{"formula": "Mg2CdO3", "sg": "Pmmm", "case": "on the lattice of Mg2ZnO3", "xc": "hybrid DFT (HSE06)", "computed Eg [eV]": 3.23}
{"formula": "zinc bismuth iodide (ZnBiI)", "sg": "Cmcm, #63", "case": "uniaxially strained by +0.8% along [001]", "xc": "MACE-MPA-0+D3(BJ) (machine-learned potential)", "E_strained − E_unstrained [meV atom⁻¹]": 0.161, "uniaxial stress (tension positive) [GPa]": 0.189}
{"formula": "Ir-Cu-Ni compound Ir2Cu2Ni", "sg": "C2/m, #12", "xc": "PET-OMat-S (machine-learned potential)", "enthalpy of formation [eV per atom]": 0.09}
{"formula": "Ti3VRh2Pt2", "sg": "Fmmm", "xc": "r2SCAN+SOC", "remark": "not the ground state; doubtful: it includes the strain energy of another functional's geometry", "ΔH_mix relative to V2RhPt (P4/mmm) and Ti2RhPt (P4/mmm) [meV atom⁻¹]": 20.38}
{"formula": "Ni-Pt-Au compound NiPt2Au9", "sg": "C2/m, #12", "case": "(001)-plane biaxial strain: -1.5%", "xc": "DFT (r2SCAN)", "volume per atom [Å³ per atom]": 16.4}
{"formula": "Sn3Se2Te4", "sg": "P-3m1, #164", "case": "lattice parameters set to Zr3Se2Te4 values", "xc": "r2SCAN+D3(BJ)", "computed Eg [eV]": 0.00}
{"formula": "Y-Ti-Ni-Ga compound YTiNi4Ga2", "sg": "P-6m2, #187", "case": "lattice parameters set to YScNi4Ga2 values", "xc": "hybrid DFT (HSE06)", "electronic density of states near the Fermi level (within about 0.2 eV) [states/eV per atom]": 0.620}
{"formula": "AlGa3P3N", "sg": "Pmm2, #25", "xc": "DFT (r2SCAN)", "enthalpy of formation [eV per atom]": -0.54}
{"formula": "rubidium mercury aluminum fluoride (RbHgAlF6)", "sg": "P312, #149", "xc": "HISS+SOC", "lowest zone-centre optic mode frequency (negative when imaginary) [cm^-1]": 48.33}
{"formula": "wurtzite zinc selenide", "sg": "P63mc, #186", "case": "+5.4% [11-20]/[1-100] shear strain", "xc": "r2SCANh", "computed Eg [eV]": 2.39, "measured": "unstrained ZnSe (wurtzite, P63mc): band gap 2.83 eV (300 K, direct)"}
{"formula": "V-Pt-Al compound VPt2Al", "sg": "Fm-3m, #225", "xc": "hybrid DFT (HSE06)", "remark": "doubtful: it includes the strain energy of another functional's geometry", "enthalpy of formation [eV per atom]": -0.94}
{"formula": "scandium niobate (ScNbO4)", "sg": "I41/a, #88", "xc": "PET-OMAD-S (machine-learned potential)", "remark": "without LO-TO splitting", "highest Γ-point phonon frequency [cm^-1]": 766}
{"formula": "Nb-Pt compound NbPt3", "sg": "Pm-3m, #221", "xc": "DFT (PBEsol)", "electronic density of states near the Fermi level (within about 0.2 eV) [states/eV per atom]": 1.340, "average vF [10⁵ m/s]": 2.407}
{"formula": "B2NSb", "sg": "I-42d, #122", "xc": "hybrid DFT (HSE06)", "computed smallest direct gap [eV]": 2.561}
{"formula": "RhNaSSe", "sg": "R3m, #160", "xc": "PBEsol+DMFT", "largest local d moment surviving at long times in the paramagnet [μB]": 0.016, "largest instantaneous d-electron local moment [μB]": 1.161}
{"formula": "Mg2SiSe4", "sg": "I-42m, #121", "xc": "vdW-DF", "volume per atom [Å³ per atom]": 28.7}
{"formula": "lanthanum trialuminide (LaAl3)", "sg": "Pm-3m, #221", "xc": "PET-OMat-S (machine-learned potential)", "enthalpy of formation [eV per atom]": -0.30, "measured": "LaAl3 (P63/mmc): formation enthalpy -176 kJ/mol (powder, direct calorimetry)"}
{"formula": "β-lead dioxide", "sg": "P42/mnm, #136", "case": "uniaxially strained by -0.75% along [100]", "xc": "DFT (r2SCAN)", "remark": "without LO-TO splitting", "highest Γ-point phonon frequency [cm^-1]": 641, "measured": "unstrained PbO2 (P42/mnm): highest zone-centre phonon 653 cm⁻¹ (Raman)"}
{"formula": "Nb2MoRh", "sg": "Fm-3m", "xc": "AM05", "enthalpy of formation [eV per atom]": -0.20}
{"formula": "Ga3B2As5", "sg": "Imm2, #44", "xc": "BEEF-vdW", "computed Eg [eV]": 0.57}
{"formula": "GeSiCSn", "sg": "P3m1, #156", "xc": "MACE-MPA-0 (machine-learned potential)", "volume per atom [Å³ per atom]": 18.7}
{"formula": "Ta-Pt-Al compound TaPtAl2", "sg": "Cmmm, #65", "xc": "hybrid DFT (HSE06)", "volume per atom [Å³ per atom]": 15.4}
{"formula": "ordered Ba3In0.5Ga0.5O5", "sg": "I-42m, #121", "case": "(001)-plane biaxial strain: +1.5%", "xc": "DFT (PBEsol)", "volume per atom [Å³ per atom]": 17.5}
{"formula": "Ta6CN2", "sg": "P312", "xc": "hybrid DFT (HSE06)", "computed Eg [eV]": 0.00}
{"formula": "HfZr3Ga4", "sg": "Cm", "xc": "DFT (PBEsol)", "remark": "without LO-TO splitting", "highest Γ-point phonon frequency [cm^-1]": 258}
{"formula": "Mg5S4Te", "sg": "I-4m2", "case": "-2% biaxial strain in the (001) plane", "xc": "SG4", "lowest zone-centre optic mode frequency (negative when imaginary) [cm^-1]": 40.76, "mean clamped-ion dielectric constant": 4.574, "direction-averaged n(0)": 2.139, "birefringence n∥ − n⊥ relative to the optic axis": -0.006}
{"formula": "lanthanum scandium gold silicide (LaScAuSi2)", "sg": "I-4m2, #119", "xc": "DFT (PBEsol)", "second-order elastic constant C33 [GPa]": 155.7, "second-order elastic constant C44 [GPa]": 51.48, "Drude plasma energy ħω_p averaged over directions [eV]": 2.773, "in-plane Drude plasma frequency [eV]": 2.354, "bare c-axis plasma frequency ωp,c [eV]": 3.463, "mean ρ0 × λ over crystal directions [10⁻¹⁶ Ω m²]": 22.59}
{"formula": "FeAl", "sg": "Imma", "case": "at 2 GPa", "xc": "hybrid DFT (HSE06)", "remark": "doubtful: it relaxed to a cell whose proportions differ from the given one's by over 8%", "electronic density of states near the Fermi level (within about 0.2 eV) [states/eV per atom]": 0.296, "electron spin polarization in an energy window around EF [%]": -46.06, "largest atomic spin magnetic moment [μB]": 2.825, "measured": "FeAl (Pm-3m) at ambient pressure: ordered moment 0 μB (for Fe)"}
{"formula": "yttrium ruthenium rhodium boride (YRu2RhB2)", "sg": "Cmmm, #65", "xc": "PET-OMat-S (machine-learned potential)", "lowest zone-centre optic mode frequency (negative when imaginary) [cm^-1]": 77.71}
{"formula": "Nb3Ta2Mo2", "sg": "R-3m", "case": "on the lattice of Nb3W2Mo2", "xc": "r2SCAN+SOC", "electronic density of states near the Fermi level (within about 0.2 eV) [states/eV per atom]": 0.873}
{"formula": "V-Ta-Sn compound V2TaSn", "sg": "Cmcm, #63", "case": "(001) plane strained biaxially by -2.25%, remaining dimensions unchanged", "xc": "hybrid DFT (HSE06)", "electronic density of states near the Fermi level (within about 0.2 eV) [states/eV per atom]": 0.546, "E_strained − E_unstrained [meV atom⁻¹]": 21.67, "mean in-plane normal stress in the tension-positive convention [GPa]": -9.796}
{"formula": "gallium tin sulfide (Ga2SnS)", "sg": "I-42d, #122", "xc": "r2SCAN+SOC", "volume per atom [Å³ per atom]": 25.0}